First-principles data

Within PBEsol, the (110) surface of Ge3Si (space group I-42d) (7.9 Å thick hydrogen-passivated film) is found to have an E_vac − E_CBM of 3.32 eV.
Zr3CoNi2Al3 (space group P-62m) was studied in r2SCAN, where its electronic density of states near the Fermi level (within about 0.2 eV) equals 0.637 states/eV per atom.
Sr2CaNi7B2 (space group C2/m) was studied in r2SCAN, where its electronic density of states near the Fermi level (within about 0.4 eV) equals 0.360 states/eV per atom.
Within HSE06, a neutral I vacancy in HPbOI (space group C2/m) (32-atom cell) is found to have a theoretical largest eigenvalue gap in the neighborhood of the Fermi level of 2.620 eV and a theoretical energy gap between occupied and unoccupied states of 0.000 eV.
A Fe-for-Co substitution in B2 CoGa (space group Pm-3m) (site fraction 1/16) was studied in PBEsol, where its lattice parameter along the a axis equals 2.840 angstrom, its mean distance between the dopant and its 8 nearest neighbours equals 2.451 angstrom and its ΔV/V (per-atom volumes) equals 0.009 %.
Within HISS, the (001) surface of KAs (space group P212121) (film 17.3 angstroms in thickness) is found to have a theoretical Eg^dir of 1.475 eV.
Within HSE06, the (010) surface of BaCu2Ga5 (space group Immm) (film 17.7 angstroms in thickness) is found to have a theoretical band gap of 0.00 eV.
Within r2SCAN, LiNbO3-type ZnPbO3 (space group R3c) is found to have a lattice parameter along the a axis of 5.442 angstrom and a unit cell dimension c of 14.37 angstrom. In the lab, ZnPbO3 (R3c) shows a = 5.416, c = 14.332 Å (powder, synchrotron X-ray diffraction).